* cubic perovskite BaTiO<sub>3</sub>, under biaxial strain of -2% in the (111) plane: rigid-ion Morse (force field) volume per atom 12.4 A^3/atom; vs experiment: unstrained BaTiO3 (Pm-3m): volume 13.61 Å³/atom (diffraction)
* MgCdNi<sub>4</sub>O<sub>8</sub> (space group F-43m, no. 216): DFT-LDA mass per unit volume 5.944 g cm⁻³, avg. NN distance r<sub>NN</sub> 1.937 Å, unit-cell parameter a 8.234 Å, mean distance between the magnesium site and the 4 closest atoms 1.983 Å
* MgHgSeTe (space group Pmm2): DFT (PBEsol) volume per atom 30.6 A^3/atom
* CaWO<sub>3</sub> (space group Pm-3m, no. 221): PET-OMAD-S (machine-learned potential) compression modulus 208 GPa
* ordered GaP<sub>0.25</sub>Sb<sub>0.75</sub> (space group Pmm2, no. 25): DFT (PBEsol) volume per atom 26.2 A^3/atom
* Fe<sub>3</sub>PtSeTe<sub>3</sub> (space group P3m1, no. 156): revTPSS (remark: doubtful) electronic density of states near the Fermi level (within about 0.2 eV) 0.881 states/eV per atom
* CoFe2O4 (space group Fd-3m), -2% biaxial strain in the (001) plane: DFT (PBEsol) mass per unit volume 6.065 g cm⁻³, avg. NN distance r<sub>NN</sub> 1.893 Å, minimum first-shell distance around Co 1.884 Å, longest Co bond length in the first coordination shell 1.884 Å, out-of-plane strain normal to (001) 2.700 %; vs experiment: unstrained CoFe2O4 (Fd-3m): density 5.3 g/cm³ (given as specific gravity)
* ordered RuGe<sub>0.75</sub>Si<sub>0.25</sub> (space group R3, no. 146), under biaxial strain of -0.75% in the (0001) plane: r2SCAN meta-GGA out-of-plane strain normal to (0001) 0.448 %
* Al<sub>3</sub>N<sub>2</sub>P (space group P3m1, no. 156): DFT (PBEsol) electronic density of states near the Fermi level (within about 0.4 eV) 0.069 states/eV per atom
* Ba<sub>2</sub>MnHgS<sub>4</sub> (space group P4/mmm, no. 123), non-spin-polarized: DFT (PBE) electronic density of states near the Fermi level (within about 0.4 eV) 0.730 states/eV per atom, energy relative to the FM-initialized state 1426 meV per Mn atom
* WS<sub>2</sub>, two-dimensional (2D) nanosheet, biaxial strain ε<sub>∥</sub> = -2%: SevenNet-0 (machine-learned potential) E<sub>strain</sub> 12.97 meV/atom, avg. in-plane σ<sub>2D</sub> (tension > 0) -3.687 N/m
* ZrWMo<sub>2</sub>N<sub>4</sub> (space group P2/m, no. 10), +3% uniaxial strain parallel to [010]: DFT (PBEsol) volume per atom 10.5 A^3/atom
* Al<sub>2</sub>NP (space group R-3m, no. 166): DFT-LDA electronic density of states near the Fermi level (within about 0.2 eV) 0.200 states/eV per atom, mean Fermi speed 8.487 10⁵ m/s
* WO3 (space group P4/nmm), -1.5% biaxial strain in the (100) plane, other dimensions held: r2SCAN meta-GGA (remark: doubtful) harmonic mean of the directional hole effective masses 1.595 m₀
* Ca8VGe2O14 (space group C2): r2SCAN meta-GGA total magnetic moment per atom 0.04 μB per atom
* vacancy-ordered double perovskite Cs<sub>2</sub>TeI<sub>6</sub>: DFT (PBEsol) lowest q = 0 optical phonon frequency ν<sub>opt</sub> (minus sign if imaginary) 12.62 cm^-1, mean high-frequency relative permittivity 5.938, orientationally averaged refractive index in the long-wavelength limit 2.437, double refraction (n<sub>e</sub> − n<sub>o</sub>) 0.000
* Nb<sub>3</sub>AsP<sub>2</sub> (space group Cm, no. 8): PET-MAD-S 1.6 (machine-learned potential) volume per atom 16.5 A^3/atom
* MnFeCo (space group I4mm, no. 107), +2% uniaxial strain parallel to [100]: DFT (PBEsol) (remark: doubtful) spin polarisation of the electronic states near the Fermi level 46.27 %
* TaC (space group P6<sub>3</sub>mc, no. 186): WC (remark: doubtful: it includes the strain energy of another functional's geometry) ΔE<sub>f</sub> -0.11 eV atom⁻¹; vs experiment: TaC (Fm-3m): formation enthalpy -146.4 kJ/mol (single crystal, 298 K)
* TiSnS<sub>4</sub> (space group P-3m1, no. 164), under biaxial strain of +0.8% in the (0001) plane: DFT-LDA (remark: without LO-TO splitting) highest optical phonon frequency at Γ 371 cm^-1
* Ti<sub>4</sub>CoAl<sub>7</sub> (space group Imm2, no. 44), under biaxial strain of -1.5% in the (001) plane: EAM (force field) volume per atom 16.4 A^3/atom
* NbWMo<sub>2</sub> (space group Pm, no. 6), under biaxial strain of -3% in the (001) plane: DFT (PBE) longest Nb bond length in the first coordination shell 2.868 Å, out-of-plane strain normal to (001) 3.387 %
* calcite-type MgCO<sub>3</sub>, under uniaxial strain of +3.6% in the [11-20] direction, other dimensions fixed: DFT (PBE) avg. NN distance r<sub>NN</sub> 1.466 Å, minimum first-shell distance around Mg 2.124 Å, longest Mg bond length in the first coordination shell 2.195 Å
* MoW3S2Se6, sheet, -1% biaxial strain in its plane: SevenNet-l3i5+D3(BJ) (machine-learned potential) E<sub>strain</sub> 2.788 meV/atom, avg. in-plane σ<sub>2D</sub> (tension > 0) -1.492 N/m